Benchmark for ivsite (Na3(HSO4)(SO4))

Volume
- calculated, r2SCAN meta-GGA: 12.81 Å³/atom
- experiment: 12.87 Å³/atom (294 K, diffraction)
- experiment: 12.90 Å³/atom (diffraction)
- experiment: 12.74 Å³/atom (100 K, diffraction)